Calculated properties

We ran optB88-vdW on MgHgBa₂O₄ (P4/mmm, no. 123) (remark: doubtful: it includes the strain energy of another functional's geometry) and found that its formation energy is -2.50 eV atom⁻¹.

We ran r2SCAN on cubic NbCsO₃ and found that its mean atomic volume is 14.0 Å³ per atom. When NbCsO3 (P21/c) is measured, the volume is 18.67 Å³/atom (diffraction).

When Sn₃HfSe₈ (Pm-3m, no. 221) (at 4 GPa) is calculated with PBEsol, the mean atomic volume is 23.5 Å³ per atom.

When Al₂Nb (Fddd, no. 70) is calculated with PBE, the formation energy is -0.15 eV atom⁻¹.

When NbLi₂SbO₆ (R3, no. 146) is calculated with PBE, the lattice parameter a is 5.282 angstrom, the c-axis length is 14.53 angstrom, the crystallographic density Dx is 4.607 g/cc and the ⟨dNN⟩ is 1.993 angstrom.

When MgCu2-type Al₂Sr is calculated with PBEsol, the mean atomic volume is 23.0 Å³ per atom.

When AlGaIn₂Sb₄ (Pm, no. 6) is calculated with TPSS, the calculated E_gap is 0.25 eV.

We ran PBEsol on GeO₂ (P6₃/mmc, no. 194) (remark: doubtful) and found that its mean atomic volume is 21.5 Å³ per atom. Experimentally, GeO2 (P42/mnm) has a volume of 9.26 Å³/atom (diffraction).

When LaIrSi-type PtBaAs is calculated with PET-OMAD-S (machine-learned potential), the formation energy is -0.96 eV atom⁻¹.

When CrB-type YSi (biaxial ε∥ = +2.4%, (100) plane) is calculated with LDA, the calculated E_gap is 0.00 eV. Measurements on unstrained YSi (Cmcm) find a band gap of 0 eV (metallic, no gap).

We ran r2SCAN on Sr3CaSe4 (Cmmm) (-1.6% biaxial strain in the (001) plane) and found that its calculated E_gap is 2.52 eV.

When MoNbN₂ (P3m1, no. 156) (+1.5% [1-100]/[0001] shear strain) is calculated with r2SCAN, the ⟨dNN⟩ is 2.170 angstrom, the shortest Nb nearest-neighbour distance is 2.183 angstrom and the d_max from Nb to its first coordination shell is 2.288 angstrom.

We ran PBE on Zn₂Cd₃O₅ (R-3m, no. 166) (remark: doubtful) and found that its electronic DOS in a window of about ±0.2 eV centered on the Fermi energy is 0.021 states/eV per atom.

When TiRbCsBr₃I₃ (C2, no. 5) is calculated with PET-OMAD-S (machine-learned potential), the K0 is 11 GPa.

We ran PET-OMat-S (machine-learned potential) on GeSi₃O₈ (C2/m, no. 12) (biaxial ε∥ = -0.5%, (001) plane) and found that its mean atomic volume is 8.4 Å³ per atom.

We ran PBEsol on MgCdTe₂ (P3m1, no. 156) (biaxial ε∥ = -0.8%, (0001) plane) and found that its low-frequency dielectric constant is 9.3.

When CoCuAl2 (P4/mmm) (at 4 GPa) is calculated with PBE, the lowest optical phonon frequency at Γ (imaginary shown as negative) is 158.1 1/cm.

When Al₃In (P-6m2, no. 187) (keeping the CdAl₃ lattice) is calculated with LDA (remark: doubtful), the electronic DOS in a window of about ±0.2 eV centered on the Fermi energy is 0.409 states/eV per atom and the average electron speed at the Fermi level is 12.04 10⁵ m/s.

When GaScN₂ (R-3m, no. 166) is calculated with PBE, the mean atomic volume is 10.6 Å³ per atom.

When Sn₃CuAu₂ (R-3c, no. 167) is calculated with PBE, the formation energy is -0.06 eV atom⁻¹.

When AgGaS2 (P-6m2) is calculated with r2SCAN+D3(BJ), the formation energy is -0.20 eV atom⁻¹. As measured, AgGaS2 (I-42d) has a formation enthalpy of -302.8 kJ/mol (298 K, EMF).

We ran PET-MAD-S 1.6 (machine-learned potential) on AuCuSn2 (P-3m1) (+3% uniaxial strain along [1-100]) and found that its strain energy per atom is 2.972 meV atom⁻¹ and its stress along the uniaxial loading direction (positive for tension) is 1.560 GPa.

When theta-Al2O3 (C2/m) (-1% uniaxial strain along [001]) is calculated with PBEsol, the lowest optical phonon frequency at Γ (imaginary shown as negative) is 182.8 1/cm, the ε∞ (isotropic average) is 3.185 and the directionally averaged long-wavelength refractive index is 1.785. Measurements on unstrained Al2O3 (corundum, R-3c) find a refractive index of 1.76 (average value). Measurements on unstrained Al2O3 (phase not stated) find an electronic permittivity of 3.1 (from n squared).

We ran LDA on rock-salt LiCl (Fm-3m) (remark: doubtful) and found that its conduction-band effective mass is 0.42 m₀.

We ran PBEsol on CuTe (Fm-3m, no. 225) and found that its electronic DOS in a window of about ±0.2 eV centered on the Fermi energy is 0.489 states/eV per atom and its average electron speed at the Fermi level is 9.576 10⁵ m/s.

We ran rev-vdW-DF2 on InAu₂ (P6₃/mmc, no. 194) and found that its mean atomic volume is 19.2 Å³ per atom.

When Al₆Se₇ (P2₁/m, no. 11) is calculated with PBEsol, the mean distance between the Al site and its first-shell neighbors is 2.685 angstrom.

When YLiCs₂F₆ (Fm-3m, no. 225) is calculated with rev-vdW-DF2, the conduction-band effective mass is 0.44 m₀.

We ran PBE on Ni₃Pt (Cmmm, no. 65) (+3% [010]/[100] shear strain) and found that its electronic DOS in a window of about ±0.2 eV centered on the Fermi energy is 1.587 states/eV per atom, its electron spin polarization in an energy window around EF is -71.03 %, its largest single-site spin moment (m_max) is 0.818 Bohr magnetons, its strain energy per atom is 4.410 meV atom⁻¹ and its tangential stress is 3.810 GPa.

When AlGa₂As₃ (Cm, no. 8) (Cm ordering, 50% unlike pairs) is calculated with HSE06@PBE, the calculated E_gap is 1.34 eV.

When spinel MnO₂ (biaxial ε∥ = -0.75%, (001) plane) is calculated with PBEsol, the mean atomic volume is 10.7 Å³ per atom. In the lab, unstrained MnO2 (P42/mnm) shows a volume of 9.21 Å³/atom (diffraction).

When tetragonal BiOBr (+1.5% strain along the [100] axis, no transverse cell relaxation) is calculated with optB88-vdW, the strain energy per atom is 1.560 meV atom⁻¹ and the stress along the uniaxial loading direction (positive for tension) is 1.567 GPa.